Computed values

Formula; Space group; System; Method; Remark; Result; expt.
Cu2SiTe2Se; Imm2; -; r²SCAN+rVV10, with independent particles; -; "film extinction coefficient at 365 nm 1.62; n_film(365 nm) 3.37"; -
orthorhombic perovskite LaScO3; -; -; DFT-r2SCAN; -; total magnetic moment per atom 0.00 μ_B/atom; -
Sc3GeSe2; Immm; -; isotropic Eliashberg theory in r²SCAN; -; Tc (isotropic Migdal–Eliashberg) 0.0 K; -
KY(SeO3)2(001); Pnma; -; DFT-r2SCAN; -; specific surface energy 0.40 J/m²; -
orthorhombic La2Ti2O7; Cmc2_1; -; DFT-r2SCAN; -; theoretical energy band gap 3.28 eV; La2Ti2O7 (monoclinic perovskite, P21): band gap 3.8 eV
MnOs; Pmma; -; r²SCAN+DMFT at 600 K with a fixed double counting; with mostly assumed scattering; paramagnetic-state electron thermal conductivity at 600 K from dynamical mean-field theory 56.2 W/mK; -
LaCuOSe; P4/nmm; -; DFT-HSE06; -; theoretical energy band gap 2.72 eV; band gap 2.82 eV (tetragonal, direct)
Ba3Ag3Cd8; Immm; -; DFT-r2SCAN; -; ΔHf -0.28 eV/atom; -
Mg2Ga2Te2S3; P-3m1; wavelength: 1310; HSE06 with independent particles, at long wavelengths; -; "n(0) (HSE06, IPA) 2.50; zero-frequency IPA birefringence from the HSE06 band structure 0.052"; -
La5As4S; Immm; -; anisotropic Eliashberg theory in r²SCAN; -; superconducting transition temperature from anisotropic Eliashberg theory in r2SCAN, including any correction for spin-orbit coupling 0.0 K; -
NdYBr3; C2/m; -; DD-r²SCANH; 4f levels left out; theoretical energy band gap 1.32 eV; -
CaGe6N8; Imm2; (100) surface; DFT-r2SCAN; -; specific surface energy 1.73 J/m²; -
CdV2O6; C2/m; -; HSE06, of the electrons alone, at long wavelengths; -; "optical birefringence 0.151; refraction index 1.937"; -
La4Cu3Sb8; I-42m; -; DFT-r2SCAN; -; average volume per atom 26.5 Å³/atom; -
NdCd6; P4/mmm; -; the Hubbard-I limit (on PBEsol, with multiplets scaled to measurement); -; "Hubbard-I f-ion valence 3; energy cost of promoting an electron from the occupied bands into the f states within Hubbard-I 2.0 eV"; -
Mg2ZnP2; P3m1; temperature: 300; Boltzmann equation in PET-MAD, on a structure that the potential relaxed and DFT didn't; -; "mean lattice thermal conductivity κL at room temperature (BTE, machine learning potential) 2.18 W/mK; lattice contribution to the thermal conductivity at room temperature, maximum over all directions (Boltzmann transport, machine-learnt potential) 2.48 W/mK; lattice thermal conductivity along the least conductive direction at room temperature (BTE, machine-learned potential) 1.60 W/mK; ratio of maximum to minimum directional lattice thermal conductivity at room temperature from the Boltzmann transport equation with a machine learning interatomic potential 1.54; mean phonon thermal conductivity κph at room temperature for isotopically pure material (Boltzmann transport, machine-learned force field) 2.22 W/mK; mode-averaged relative phonon linewidth ⟨Γ/ω⟩ (MLFF + BTE, 300 K) 3.99 %"; -